{"formula": "WHfS2Se2", "sg": "P-6m2", "case": "on the lattice of WMoS2Se2", "xc": "PBE+D3(BJ)", "average nearest-neighbor distance ⟨dNN⟩ [angstrom]": 2.515, "average nearest-neighbor distance at the 6-coordinate Hf site [angstrom]": 2.613}
{"formula": "WS2", "sg": "P63/mmc", "case": "+1.5% uniaxial strain along [1-100], other dimensions held", "xc": "PBE+D3(BJ)", "remark": "without LO-TO splitting", "top zone-centre optical mode [cm⁻¹]": 434, "measured": "WS2 (P63/mmc): highest zone-centre phonon = 438 cm⁻¹ (at 300 K, by infrared reflectance, on a pressed pellet)"}
{"formula": "HfMoN₂", "sg": "P-3m1", "case": "ε_[1-100] = +0.75%, uniaxial", "xc": "optB88-vdW", "density of states within about 0.2 eV of the Fermi energy [states/eV per atom]": 0.329}
{"formula": "WTaSe₂Te₂", "sg": "P-6m2", "xc": "GGA-PBE", "remark": "doubtful: it includes the strain energy of another functional's geometry", "formation energy [eV/atom]": -0.4}
{"formula": "CrMnO₄", "sg": "Cmmm", "case": "ε_[100] = -2.25%, uniaxial", "xc": "GGA-PBEsol", "density of states within about 0.2 eV of the Fermi energy [states/eV per atom]": 0.338, "spin polarization near the Fermi level [%]": -63.37, "maximum local spin moment [Bohr magnetons]": 2.115, "E(ε) − E(0) [meV atom⁻¹]": 7.124, "uniaxial stress (tension positive) [GPa]": -11.16}
{"formula": "LiLu2Pt", "sg": "Fm-3m", "case": "-0.8% uniaxial strain along [001]", "xc": "GGA-PBEsol", "atomic volume [Å^3/atom]": 20}
{"formula": "Cu3CrF6", "sg": "I4/mmm", "xc": "PBE+U", "unit-cell parameter a [angstrom]": 5.633, "lattice parameter c [angstrom]": 8.297}
{"formula": "Ga₂Se₂Te", "sg": "R-3m", "xc": "LDA", "atomic volume [Å^3/atom]": 22, "measured": "Ga2Se2Te (I41md): volume = 28.26 Å³/atom (diffraction)"}
{"formula": "NbWMo₂S₈", "sg": "Pmm2", "case": "P = 1.5 GPa", "xc": "PBE+D3(BJ)", "unit-cell parameter a [angstrom]": 3.176, "lattice constant b [angstrom]": 11.74, "lattice parameter c [angstrom]": 5.506, "theoretical density [g/cm³]": 5.866, "average nearest-neighbor distance ⟨dNN⟩ [angstrom]": 2.403, "shortest bond length from S to its first coordination sphere [angstrom]": 2.399}
{"formula": "Sc3InAl2N6", "sg": "P4mm", "xc": "PBE0", "calculated Eg (direct) [eV]": 2.250}
{"formula": "LiSbSe₂", "sg": "Cm", "xc": "MACE-MPA-0+D3(BJ) (machine-learned potential)", "Voigt–Reuss–Hill shear modulus [GPa]": 18.61, "Young's modulus (Voigt–Reuss–Hill average) [GPa]": 48.13, "ν_VRH": 0.293, "polycrystalline longitudinal sound velocity [km s⁻¹]": 3.486, "transverse acoustic velocity vT in polycrystalline form [km s⁻¹]": 1.886, "Debye temperature (elastic) [K]": 221.2}
{"formula": "In₃AlGa₂P₆", "sg": "P31m", "case": "(0001) biaxial strain, ε = -1%", "xc": "optB86b-vdW", "harmonic mean of the directional hole effective masses [m0]": 0.252}